| Compound | Symmetry | System | Method | Remark | Result | measured |
|---|---|---|---|---|---|---|
| Sb8Se9S3 | P-1 | - | the study of doping limits (r2SCAN+rVV10, against HSE06's band edges) | - | EC − EF at the n-type doping limit 0.296 eV; p-type pinning level E_pin − E_VBM 0.12 eV | - |
| tetragonal ZrCuGa2 | P4/mmm | - | DFT-r2SCAN | - | elongation ratio of the Wulff shape 1.13; Wulff shape flatness 1; Wulff-shape surface energy Σγ_hkl A_hkl/ΣA_hkl 1.69 J/m²; formation energy of a 5 nm nanoparticle -0.264 eV per atom; Wadell sphericity of the Wulff polyhedron 0.98 | - |
| Li5ScO4 | P2/m | - | DFT-r2SCAN | - | ΔHf -2.46 eV per atom | - |
| triclinic calcium pyrovanadate (Ca2V2O7) | P-1 | (001) surface plane | band alignment (HSE06, as a correction to r2SCAN) | about 0.3 eV less on a face of like energy | ΔEc relative to GaN (HSE06) -0.03 eV; lower of the electron and hole barriers from GaN (HSE06, most stable facet) -0.03 eV | - |
| SrTa4O11 | P6322 | - | r2SCAN+rVV10 | - | modulus of rigidity (G) 45 GPa; Young's modulus 126 GPa | - |
| monoclinic Cu2ZnGeTeSe3 | Cm | - | the study of doping limits (r2SCAN+rVV10, against HSE06's band edges) | - | p-type pinning level E_pin − E_VBM -0.17 eV; EC − EF at the n-type doping limit 0.42 eV | - |
| cubic Ca4AgIn12 | Im-3m | - | DFT-r2SCAN | - | average energy of a set of vacancies 0.45 eV | - |
| alpha-zinc diphosphide | - | - | DFT-r2SCAN | - | bulk elastic modulus 77 GPa | bulk modulus = 62.91 GPa (listed as experimental) |
| orthorhombic yttrium oxytungstate (Y2WO6) | P212121 | (101) surface plane | DFT-r2SCAN | - | anion-site hydrogen adsorption energy ΔE_ads -0.03 eV | - |
| tetragonal MgZnGe2P4 | I-4 | - | the study of doping limits (r2SCAN, against HSE06's band edges) | - | EC − EF at the n-type doping limit 0.34 eV; p-type pinning level E_pin − E_VBM 0.49 eV; larger of the n-type and p-type doping limits 0.49 eV | - |
| cubic PdSnSe(110) surface | P213 | - | r2SCAN+rVV10 | - | E_surf 1.04 J/m² | - |
| monoclinic Zn4Fe4Rh3SbO16 | C2/m | - | DFT-HSE06 | - | cell volume per atom 11.1 Å³ per atom | - |
| Ca3Ti2O7 | Cmc21 | Rh on Ti's site | the study of a defect (r2SCAN, against HSE06's band edges) | - | ΔHf of the defect at EF = E_VBM + Eg/2 in its most favorable growth limit 0.18 eV | - |
| Hf3Sn | I4/mmm | (100) surface | DFT-r2SCAN | - | vacuum work function 4.01 eV | - |
| monoclinic Mg2ZnTe3 | Cc | - | r2SCANh | - | theoretical direct band gap 3.11 eV; crystal density 4.31 g/cm^3; energy relative to the most stable decomposition products 13 meV atom⁻¹ | - |
| CrMoO4 | Cmmm | - | DFT-r2SCAN | - | ΔHf -2.25 eV per atom | - |